First-principles data

When Nowotny–Juza ZnLiN is calculated with DFT (PBEsol), the cell parameter a is 4.851 Å. Measurements on ZnLiN (F-43m) find a = 4.877 Å (fluorite type).
When cubic Mo4GaS8 (structure relaxed at the r²SCAN level) is calculated with PBE0, the theoretical VBM–CBM gap is 1.56 eV.
When Nb3Br8 in R-3m is calculated with vdW-DF-cx, the E_form is -0.97 eV atom⁻¹.
When Pd2Al in Pnma is calculated with LAK, the cell parameter a is 5.554 Å, the b lattice parameter is 4.142 Å and the cell parameter along the c axis is 7.902 Å.
We ran HSE06+D3 on B32 AlLi and found that its cell parameter a is 6.187 Å. Experimentally, AlLi (Fd-3m) has a = 6.37 Å (δ, cubic).
When wurtzite InN is calculated with r2SCANh, the G_iso is 59.6 GPa, the isotropic Young's modulus is 157 GPa, the isotropic Poisson's ratio is 0.321, the c11 is 234 GPa, the c12 is 115 GPa and the c13 is 95.6 GPa. As measured, InN (P63mc) has a C12 of 104 GPa (wurtzite, 300 K). As measured, InN (P63mc) has a C11 of 225 GPa (film, grazing-incidence inelastic x-ray scattering) and a C13 of 108 GPa (film, grazing-incidence inelastic x-ray scattering).
We ran DFT-LDA on monoclinic NaB3O5 in #14 and found that its theoretical minimum direct band gap is 5.28 eV.
We ran B3LYP on orthorhombic CuRb2Cl4 in #64 and found that its theoretical minimum direct band gap is 3.21 eV.
When tetragonal ZnCu2GeSe4 in #82 is calculated with rev-vdW-DF2, the average volume per atom is 22.2 A^3/atom. Experimentally, ZnCu2GeSe4 (I-42m) has a volume of 21.73 Å³/atom (diffraction).
When 2H-SnS2 is calculated with LAK, the cell parameter a is 3.719 Å and the cell parameter along the c axis is 6.129 Å. Experimentally, SnS2 (P-3m1) has a = 3.64, c = 5.87 Å (trigonal).
We ran revPBE on orthorhombic Al2BeO4 in #62 and found that its E_form is -2.76 eV atom⁻¹. As measured, it has a formation enthalpy of -2301 kJ/mol (298 K, Kubaschewski's thermochemical tables).
When CeNiC2 in Amm2 is calculated with PET-OMat, Reuss's bound at 300 K, on a structure that the potential relaxed and DFT didn't, the bulk modulus B is 142 GPa.
When monoclinic W10O29 in #10 is calculated with BLYP, the E_form is -2.35 eV atom⁻¹. Experimentally, W10O29 (P2/m) has a formation enthalpy of -2.15 eV/atom (monoclinic).
We ran HSE06 hybrid DFT on monoclinic TaCl3 in #12 and found that its theoretical minimum direct band gap is 1.42 eV.
We ran revPBE+D3 on monoclinic OsO4 in #15 and found that its average volume per atom is 16.9 A^3/atom. In experiments on OsO4 (C2), the volume is 16.43 Å³/atom (diffraction).
We ran optB88-vdW on c-BN and found that its long-wavelength transverse optical (TO) phonon frequency is 1023 cm^-1. Experiment gives it a zone-centre TO phonon of 1055 cm⁻¹ (cubic, polycrystal, Raman scattering).
When rocksalt AgCl in #225 is calculated with LAK, the c33 is 63.7 GPa, the c44 is 7.1 GPa and the c66 is 7.1 GPa. In experiments on it, the C44 is 6.25 GPa (NaCl structure, single crystal, 298 K).
We ran r2SCAN with spin-orbit coupling on α-GaF3 (structure relaxed at the r²SCAN level) and found that its theoretical VBM–CBM gap is 6.22 eV. Measurements on it find a band gap of 9.6 eV (rhombohedral).
When rhombohedral Th3N4 in #166 is calculated with PET-MAD (a learned potential that was trained on r2SCAN), at its own relaxed structure and not DFT's, the E_form is -1.84 eV atom⁻¹. As measured, it has a formation enthalpy of -309 kcal/mol, or -1.914 eV/atom (298 K).
When AlB2-type CrB2 is calculated with vdW-DF2, the spin magnetic moment of Cr is 1.33 μ_B. In the lab, it shows an ordered moment of 0.5 μB (hexagonal C32 (AlB2-type), single crystal, for Cr, neutron scattering).
We ran rVV10 on chalcopyrite AlCuSe2 in #122 and found that its E_form is -0.61 eV atom⁻¹.
When β-FeB in #62 is calculated with PBE0, the G_iso is 137 GPa, the isotropic Young's modulus is 323 GPa, the isotropic Poisson's ratio is 0.184, the c11 is 300 GPa, the c12 is 74.1 GPa and the c13 is 86.7 GPa. As measured, it has a Young's modulus of 343.23 GPa (293 K) and a Poisson's ratio of 0.15.
When spinel Cr2FeO4 is calculated with HSE06+D3 (remark: D3 may have made this false), the spin magnetic moment of Fe is 3.30 μ_B and the spin magnetic moment of Cr is 2.45 μ_B.
When C15 Co2Ta is calculated with rev-vdW-DF2, the net magnetic moment μ is 0.20 μB per atom.